Calculated properties

With DFT (PBEsol), we obtain for KSc24B12Sb6N15 (space group P-31m, #162) a density ρ of 4.55 g cm⁻³, an energy relative to competing phases of 34 meV per atom and a DOS at the Fermi level of 0.19 per eV per atom.
Calculations on AgMg3Pd(PO4)3 (space group Imma, #74) with r²SCAN+rVV10 yield a formation enthalpy of -2.36 eV per atom.
With r²SCAN+rVV10, we obtain for KSn6Ge24MoTe32 (space group R3m, #160) a volume per atom of 28.6 Å³/atom.
With DFT (r2SCAN), we obtain for Ba2NiO4 (space group I4/mmm, #139) a volume per atom of 14.6 Å³/atom.
With the study of adsorption in HSE06+D4 (starting from r²SCAN's structures), we obtain for a (0 1 0)-oriented SmTaON2 surface (space group Pmn2_1, #31) an E_ads of CO (HSE06+D4) of -1.35 eV.
Calculations on a neutral missing O atom in Mg2NiW2TeO12 (space group P2/c, #13) with hybrid DFT (HSE06) yield a total magnetic moment change ΔM upon vacancy formation of 0.00 μB.
Calculations on Zn3PbSn2P6 (space group Fdd2, #43) with r²SCAN+rVV10 yield a density ρ of 5.03 g cm⁻³ and a crystal binding energy relative to isolated atoms of 3.23 eV per atom.
With r²SCAN+rVV10, we obtain for CsBa4Sr2TiRu4O18 (space group P-3m1, #164) (remark: the magnetic order is undecided) a maximum local magnetic moment of 1.31 μB, a μ_0M_s of 0.03 T, a spin polarization ratio at the Fermi energy (absolute value) of 100 % and an energy of the lowest non-ferromagnetic order relative to the ferromagnetic state of -137 meV per magnetic atom.
With DFT (r2SCAN), we obtain for a (1 0 -4)-oriented La4Si4O13 surface (space group Pc, #7) a surface energy of 1.04 J/m2.
Calculations on Zr3Bi2P2 (space group R-3m, #166) with r²SCAN+D4 yield a layer exfoliation energy of 19.9 meV/Å^2 and an exfoliation energy E_exf (dispersion term omitted) of 8.3 meV/Å^2.
With DFT (r2SCAN), we obtain for the (2-1-11) surface of Zn7Ga2 (space group P-31m) a work function Φ of 4.08 eV.
Calculations on the (01-18) surface of TiSi3C4 (space group R3m) with DFT (r2SCAN) (remark: may be polar) yield a surface energy of 2.88 J/m2.
Calculations on interstitial He in Sc6Nb3C8 (space group P1) with DFT (r2SCAN) yield a He–host binding energy for a single guest atom of -0.86 eV, a V(host + one He atom) − V(host) of 3.5 Å^3 and a change in total cell magnetisation on addition of one helium atom of -0.85 μB.
Calculations on Ba3SrZr2Nb2O12 (space group P-3, #147) with DD-r²SCANH with spin-orbit coupling yield a lowest direct band-to-band transition energy minus band gap in DD-r2SCANH of 0.34 eV.
Calculations on the (101) surface of LaIrSi3 (space group I4mm) with DFT (r2SCAN) yield a surface energy of 1.44 J/m2.
With r²SCAN+rVV10, we obtain for a (1 0 0)-oriented BaSe2 surface (space group Pa-3, #205) a surface energy of 0.36 J/m2.
With r²SCAN+U, we obtain for Y4MnFe7O20 (space group P2, #3) (remark: the magnetic order is undecided) a magnetic moment of 0.03 Bohr magnetons per atom.
Calculations on BaMoF6 (space group P-1, #2) with DFT (r2SCAN) (remark: the magnetic order is undecided) yield a maximum local magnetic moment of 1.07 μB, a μ_0M_s of 0.20 T and an energy of the lowest non-ferromagnetic order relative to the ferromagnetic state of 0.0 meV per magnetic atom.
With r²SCAN+rVV10, we obtain for BaLa5Sb2Te4 (space group P4/mmm) a shear modulus G of 29 GPa and a Young's modulus E of 73 GPa.
With DFT (r2SCAN), we obtain for Y6IrO12 (space group R-3, #148) a volume per atom of 13.5 Å³/atom.
With hybrid DFT (HSE06), we obtain for GaAlN2 (space group R3m, #160) a formation enthalpy of -1.01 eV per atom.
Calculations on a (1 1 0)-oriented HgGa2O4 surface (space group Pnma, #62) with DFT (r2SCAN) yield a surface energy of 0.99 J/m2.
With hybrid DFT (HSE06), we obtain for SrMnO3 (space group Pnma, #62) a computed E_gap of 4.19 eV. As measured, SrMnO3 (4H hexagonal perovskite, P63/mmc) has a band gap of 2.5 eV (film, UV-Vis transmission).
Calculations on CaCoPt4AuSn (space group Pmmn, #59) with DFT (r2SCAN) yield a magnetic moment of 0.00 Bohr magnetons per atom.
With DFT (r2SCAN), we obtain for Sr4AlTi3O12 (space group Im-3m, #229) a shear modulus G of 115 GPa and a Young's modulus E of 285 GPa.
With DD-RSH-CAM with spin-orbit coupling, we obtain for YPaO4 (space group I4_1/amd, #141) a computed E_gap of 5.75 eV.
Calculations on Ta3SiB4 (space group Pmmm, #47) with DFT (PBEsol) yield a formation enthalpy of -0.61 eV per atom.
With DFT (r2SCAN), we obtain for a (2 0 1)-oriented Hf3TiO6 surface (space group Cmm2, #35) a surface energy of 1.52 J/m2.
Calculations on Hg3Sb4Te4F28 (space group P-1, #2) with r²SCAN+rVV10 yield a density ρ of 5.59 g cm⁻³, an energy relative to competing phases of 48 meV per atom and a crystal binding energy relative to isolated atoms of 3.39 eV per atom.
Calculations on Cd2NF (space group I-42d, #122) with HSE06+D3 yield a computed minimum direct band gap of 0.93 eV and a density ρ of 6.14 g cm⁻³. Experiment gives Cd2NF (alloy, Fm-3m) an optical gap of 2.48 eV (298 K, UV-vis diffuse reflectance).
Calculations on monoclinic Dy2O3 with DFT (r2SCAN) yield an electronic contribution to the dielectric constant from r2SCAN of 4.09. In experiments on Dy2O3 (phase not stated), the electronic permittivity is 3.42 (optical-region permittivity, evaporated thin film, amorphous or polycrystalline).
Calculations on Sc2BiTe (space group Pbcm, #57) with r²SCAN+rVV10 yield a density ρ of 6.69 g cm⁻³, an energy relative to competing phases of -16 meV per atom, a crystal binding energy relative to isolated atoms of 4.48 eV per atom and a DOS at the Fermi level of 0.49 per eV per atom.